Computed values

r2SCAN+rVV10 run on TlNi2Se2 (space group I4/mmm) finished: bulk elastic modulus = 53 GPa
r2SCAN run on cubic CCr₂Mo₆N (space group No. 225) finished: maximum local moment m_max = 3.07 Bohr magnetons, magnetic polarization J = 0.00 T, magnitude of the spin polarisation P at the Fermi energy = 0.0 %, energy advantage of parallel spin alignment over the best alternative arrangement = -100 meV per magnetic atom
r2SCAN+U run on orthorhombic lithium manganese arsenate (space group No. 63), element: Li finished: avg. E_bind of Li in the lattice = 3.54 eV/atom, average potential vs. Li metal for complete Li removal = 3.54 V, ΔV/V_0 on Li insertion (V_0 = volume of the Li-free host) = 11.4 %, E_hull of the fully Li-depleted phase (that phase excluded from the hull) = 4 meV atom⁻¹, average deinsertion voltage V_av (100% of Li removed) = 3.54 V
r2SCAN run on RuSeS (space group Pca21) finished: magnetic moment per atom = 0.00 μ_B/atom
r2SCAN run on tetragonal NbPt₂ intermetallic (space group No. 139) finished: formation energy from the elements = -0.75 eV/atom
r2SCAN run on bismuthinite (bismuth sulphide) (space group No. 62) finished: atomic volume = 26.1 Å³ per atom; vs experimental value: volume 25.35 Å³/atom (diffraction)
HSE06, on r2SCAN+rVV10's cells run on cubic Cl₆Cs₂SbTl (space group No. 225) finished: HSE06 bandgap pressure coefficient dE_g/dP = -307.2 meV per GPa
PBEsol+DMFT at 600 K run on cubic KNiCrF₆ (potassium nickel chromium fluoride) (space group No. 216), double counting: following, kelvin: 600 finished: magnetic-ion contribution to the states at the poorer edge of the DMFT gap (0 if there is no gap or a wide band sets it) = 83 %
HSE06 run on Cs3GaTe3 (space group P-62m) finished: calculated VBM–CBM gap = 2.70 eV
r2SCAN+rVV10 run on orthorhombic CoCs₄I₂S₂ (space group No. 71) finished: maximum local moment m_max = 2.07 Bohr magnetons, magnetic polarization J = 0.00 T, energy advantage of parallel spin alignment over the best alternative arrangement = -114 meV per magnetic atom
r2SCAN run on Pt2CdBi (space group P-6m2) finished: magnetic moment per atom = 0.00 μ_B/atom
r2SCAN linear response run on double perovskite CrO₆OsSr₂ (space group No. 225), transition: Curie finished: Weiss temperature from linear-response exchange parameters = -954 K, linear-response magnon bandwidth W = 178 meV